Calculated properties

Ge₂HfPd [P4/mmm, no. 123] by HISS → cell volume per atom 16.6 Å^3/atom
Cu₂MgSSe₃Sn [Cm, no. 8] by SOGGA11-X → cell volume per atom 23.8 Å^3/atom
Ca₄SeTe₃ [Cmmm, no. 65], uniaxial [010] strain of -3% by SevenNet-l3i5 (machine-learned potential) → cell volume per atom 30.6 Å^3/atom
1T-Se₂Sn [P3̄m1, no. 164] by PET-MAD-S 1.6+D3(BJ) (machine-learned potential) → cell volume per atom 26.1 Å^3/atom; vs experimental value: volume = 25.64 Å³/atom (diffraction)